Mg4ZnS5 (R-3m), on the lattice of Mg4ZnSe5; r2SCAN meta-GGA; lowest photon energy hν with α ≥ 10 μm⁻¹ 3.545 eV; R(589 nm) 18.99 %; index of refraction at 589 nm 2.545; extinction coefficient at 589 nm 0.000; index of refraction at 193 nm 1.997; extinction coefficient at 193 nm 2.106
BiRhBaO$_{6}$ (P$\bar{3}$1m, #162); r2SCAN meta-GGA; D$_{calc}$ 6.277 g/cc; average nearest-neighbour interatomic distance 2.104 Å; unit-cell edge length a 5.414 Å; c-axis length 11.37 Å
ScPd6Sn2 (P-62m); HSE06 hybrid DFT; ΔH$_{f}$ -0.8 eV/atom
Zn$_{4}$RuMn (Immm, #71); MACE-MPA-0 (machine-learned potential) (remark: not the ground state; without LO-TO splitting); top zone-centre optical mode 230 cm-1
NiPd3 (Cmmm), on the lattice of PtPd3; DFT (PBEsol); calculated energy gap 0.0 eV
ordered Ga$_{0.5}$Al$_{0.5}$P$_{0.5}$As$_{0.5}$ (Pmm2, #25), biaxially strained by -3% in the (001) plane; evGW@r2SCAN; calculated energy gap 1.7 eV
Sn$_{2}$AgNi$_{4}$Sb (I4/mmm, #139); DFT (PBEsol); lowest q = 0 optical phonon frequency ν$_{opt}$ (minus sign if imaginary) -101.7 cm-1
TeBr (P$\bar{1}$, #2), in the TeI lattice; DFT-LDA; electron band mass 0.34 m0
CrRu3Co2 (Amm2); SevenNet-l3i5 (machine-learned potential); lowest q = 0 optical phonon frequency ν$_{opt}$ (minus sign if imaginary) 41.54 cm-1
delta-WO$_{3}$; DFT (PBEsol); unit-cell edge length a 7.492 Å; b 7.600 Å; c-axis length 7.704 Å; D$_{calc}$ 7.021 g/cc; average nearest-neighbour interatomic distance 1.809 Å; vs experiment: a = 7.309, b = 7.522, c = 7.678 Å (diffraction, on the paper's own axes), density = 7.16 g/cm³ (triclinic)
monoclinic CdSiO$_{3}$; DFT (PBEsol); electron band mass 0.37 m0
ordered Cd$_{0.375}$Zn$_{0.625}$S$_{0.75}$Te$_{0.25}$ (P3m1, #156); DFT (PBEsol); elastic stiffness c33 114.2 GPa; elastic stiffness c44 19.14 GPa; ν (Hill average) 0.333; longitudinal sound speed in the polycrystalline material 4.338 km/s; polycrystalline shear wave velocity 2.171 km/s; Θ$_{D}$ (elastic) 253.7 K
CuBaSeO$_{6}$ (P312, #149); MACE-MPA-0 (machine-learned potential); K$_{0}$ 77 GPa
In$_{2}$MoNaF$_{6}$ (Fm$\bar{3}$m, #225); sX-LDA; calculated energy gap 2.8 eV
4H-SiC (P63mc), started as P63mc (form 2); TPSS (remark: doubtful: it includes the strain energy of another functional's geometry); ΔH$_{f}$ -0.4 eV/atom; vs experiment: formation enthalpy = -66.6 kJ/mol, or -0.345 eV/atom (4H)
CaLa2O4 (Cmcm); SevenNet-l3i5 (machine-learned potential); ΔH$_{f}$ -3.2 eV/atom